DFT results

compound & symmetry & case & observed & method & remark & result \\
\hline
B3 HfN & - & - & - & DFT (PBE) & doubtful & mean Fermi velocity 7.517 10⁵ m/s \\
L12 AuCu$_3$ & Pm$\bar{3}$m, cubic & biaxially strained by -1.6% in the (001) plane & - & r2SCAN meta-GGA & doubtful & mean Fermi velocity 8.709 10⁵ m/s \\
L12 Ni$_3$Ge & Pm$\bar{3}$m, cubic & - & - & AM05 & - & mean Fermi velocity 1.620 10⁵ m/s \\
TlGaTe2 & R-3m & - & - & DFT-LDA & doubtful & mean Fermi velocity 6.877 10⁵ m/s \\
MnFeNi & I4mm, tetragonal & biaxially strained by +0.75% in the (001) plane & - & DFT (PBEsol) & - & mean Fermi velocity 2.528 10⁵ m/s; mean in-plane stress, positive in tension 2.811 GPa \\
B11 TiAu & - & - & - & DFT (PBE) & doubtful & mean Fermi velocity 4.175 10⁵ m/s \\
L12 MnNi$_3$ & Pm$\bar{3}$m, cubic & - & - & LDA (VWN) & doubtful & mean Fermi velocity 2.041 10⁵ m/s \\
ZrN & P6$_3$/mmc, hexagonal & (10$\bar{1}$0)-plane biaxial strain: +2.25%, cell clamped out of plane & - & DFT (PBE) & doubtful & mean Fermi velocity 4.408 10⁵ m/s \\
Cd$_3$Zn & Pm$\bar{3}$m, cubic & - & - & LAK & doubtful & mean Fermi velocity 15.04 10⁵ m/s \\
AuAgPdSn & P3m1, trigonal & - & - & DFT (PBE) & doubtful & mean Fermi velocity 7.124 10⁵ m/s \\
GaBNSb & Pmm2, orthorhombic & at a pressure of 6 GPa & - & rev-vdW-DF2 & doubtful & mean Fermi velocity 8.003 10⁵ m/s \\
MnPtNi & P3m1 & - & - & DFT (PBEsol) & not the ground state & mean Fermi velocity 3.036 10⁵ m/s; spin polarisation near the Fermi level -7.93 %; largest spin moment on one atom 3.344 μB; Drude plasma energy (mean over directions) 5.679 eV; Drude plasma energy (in the basal plane) 5.995 eV; Drude plasma energy (along c) 4.990 eV \\
InAlNSb & P3m1, trigonal & +1.5% shear, axes [11$\bar{2}$0] and [1$\bar{1}$00] & - & DFT (PBEsol) & doubtful & mean Fermi velocity 4.032 10⁵ m/s; energy relative to the unstrained cell 0.050 meV/atom \\
CuSn & P4/mmm, tetragonal & - & - & r2SCAN meta-GGA & doubtful & mean Fermi velocity 12.02 10⁵ m/s \\
LaBi3 & Pm-3m & - & - & PBE+D3 & doubtful & mean Fermi velocity 8.423 10⁵ m/s \\
FeRhAl$_2$ & Fm$\bar{3}$m, cubic & - & - & r2SCAN meta-GGA & - & mean Fermi velocity 5.242 10⁵ m/s; shear modulus (Hill average) 128.7 GPa; Young's modulus (Hill average) 319.0 GPa; elastic constant C11 360.4 GPa; elastic constant C12 126.3 GPa; elastic constant C44 137.0 GPa \\
Mo$_2$CoNi & Pmmm, orthorhombic & - & - & DFT-LDA & doubtful & mean Fermi velocity 3.225 10⁵ m/s \\
NbIr & Pmma, orthorhombic & keeping the WIr lattice & - & DFT (PBEsol) & doubtful & mean Fermi velocity 4.429 10⁵ m/s \\
PbSiPAs & R3m, rhombohedral & - & - & rev-vdW-DF2 & - & mean Fermi velocity 10.05 10⁵ m/s \\
In$_3$La & Pm$\bar{3}$m, cubic & - & - & PBE+D3(BJ) & doubtful & mean Fermi velocity 5.605 10⁵ m/s \\
NiCu & I4$_1$/amd, tetragonal & - & - & LAK & - & mean Fermi velocity 2.088 10⁵ m/s \\
Cu3Au-type Ag$_3$In & - & - & Ag3In (alloy, P63/mmc): Young's modulus = 82.3 GPa (303 K, nanoindentation) & r2SCAN meta-GGA & - & mean Fermi velocity 12.65 10⁵ m/s; shear modulus (Hill average) 23.20 GPa; Young's modulus (Hill average) 64.22 GPa; elastic constant C11 105.1 GPa; elastic constant C12 85.73 GPa; elastic constant C44 41.10 GPa \\
Pt$_2$CuIn & P4/mmm, tetragonal & uniaxial [100] strain of +1% & - & DFT (PBE) & doubtful & mean Fermi velocity 5.725 10⁵ m/s \\
MoAg & Pm$\bar{3}$m, cubic & - & - & PW91 & doubtful & mean Fermi velocity 4.139 10⁵ m/s \\
PdCrO$_2$ delafossite & - & - & ordered moment = 2.2 μB (delafossite, single crystal, for Cr, 2 K, single-crystal neutron diffraction) & DFT (PBE) & not the ground state & mean Fermi velocity 2.986 10⁵ m/s; largest spin moment on one atom 2.753 μB \\
CoGe & Pm$\bar{3}$m, cubic & keeping the RuGe lattice & - & DFT (PBEsol) & - & mean Fermi velocity 4.802 10⁵ m/s; largest spin moment on one atom 0.930 μB \\
TaNbAsP & Imm2, orthorhombic & biaxially strained by +1.5% in the (001) plane & - & WC & - & mean Fermi velocity 3.354 10⁵ m/s \\
Cu2CoAg & Pmmm & - & - & LAK & doubtful & mean Fermi velocity 5.404 10⁵ m/s \\
hcp Pd & - & biaxially strained by -2% in the (10$\bar{1}$0) plane & - & r2SCAN meta-GGA & doubtful & mean Fermi velocity 2.530 10⁵ m/s \\
L21 Co$_2$FeSi & - & - & ordered moment = 2.6 μB (L2_1 full Heusler, for Fe, 300 K, XMCD at L2) & DFT-LDA & - & mean Fermi velocity 2.195 10⁵ m/s; largest spin moment on one atom 2.503 μB \\
CsCl-type LiAu & Pm-3m & +3% shear strain between [001] and [110] & - & PBE+D3(BJ) & doubtful & mean Fermi velocity 8.519 10⁵ m/s \\
BiI & Pm$\bar{3}$m, cubic & - & - & PBE+D3(BJ) & - & mean Fermi velocity 8.072 10⁵ m/s; energy relative to the C2/m structure 477.1 meV/atom \\